Within r2SCAN, BaLaScZrO6 [Pmc21] is found to have a formation energy per atom of -3.69 eV atom⁻¹.
Within the Hubbard-I limit (on PBEsol, with multiplets scaled to measurement), TmMg7Pd8Sn8 [No. 216] is found to have a valency of the f-element ion within the Hubbard-I approximation of 3 and an energy cost of promoting an electron from the occupied bands into the f states within Hubbard-I of 1.6 eV.
Al5AsP4 [I-4] (carriers: electrons) was studied in a thermal average over PBEsol's bands (fitted to HSE06's), where its n-type conductivity effective mass from HSE06 bands equals 0.333 m_e.
Within r2SCAN, Ca3NdO4 [No. 221] is found to have a ΔR between polarizations at 633 nm of 0 points, a mean imaginary relative permittivity ε″ due to interband transitions in the 800–2500 nm range of 0.9, a ⟨σ_abs⟩/V over the 700–1350 nm band for a small sphere in H₂O of 46.6 μm² per μm³ and a ⟨σ_abs⟩/V over the 400–700 nm band for a small sphere in H₂O of 14.3 μm² per μm³.
LaCoGe [P-62m] (u: 5.2, j: 0.65, double counting: fixed, bands: r2scan, kelvin: 600) was studied in r2SCAN+DMFT at 600 K with U = 5.2 eV, J = 0.65 eV and a fixed double counting, where its relative change in resistivity for a tenfold reduction in the assumed scattering rate equals 61 %.
Within r2SCAN, Ge2NbN4 [No. 194] is found to have a bulk modulus K of 102 GPa.
chalcopyrite BeCN2 was studied in MPB, on r2SCAN with the gap of HSE06, where its minimum wavelength for anomalous GVD in a waveguide equals 412 nm.
Within r2SCAN, KIrO2 [No. 194] is found to have a theoretical density of 8.49 g cm⁻³, a formation energy with respect to competing phases of 52 meV per atom and a crystal binding energy relative to isolated atoms of 4.54 eV atom⁻¹.
Sm2Te3 [Pnma] was studied in HSE06+D3, where its theoretical density equals 7.63 g cm⁻³ and its formation energy with respect to competing phases equals -97 meV per atom. In the lab, it shows a density of 7.31 g/cm³ (orthorhombic).
CoGa2 [No. 123] (double counting: fixed, kelvin: 600, wavelength: 555) was studied in r2SCAN+DMFT at 600 K with a fixed double counting, paramagnetic, from the conductivity under 0.5 eV, where its DMFT plasma frequency from the optical conductivity below 0.5 eV equals 5.27 eV.
Within Boltzmann equation in r2SCAN+U, Ni2SiO4 [Fd-3m] (temperature: 300) (remark: without scattering by spins) is found to have an average κ_lat (r2SCAN+U, 300 K) of 29.1 W/mK, a smallest principal value of the lattice thermal conductivity tensor at 300 K from the Boltzmann transport equation with r²SCAN+U of 29.13 W/mK and a κ_lat anisotropy ratio (max/min) at 300 K from BTE calculations using r2SCAN with a Hubbard U correction of 1.00.
The (01-18) surface of In7GaSe8 [No. 160] was studied in r2SCAN (remark: may be polar), where its surface energy γ equals 0.37 J m⁻².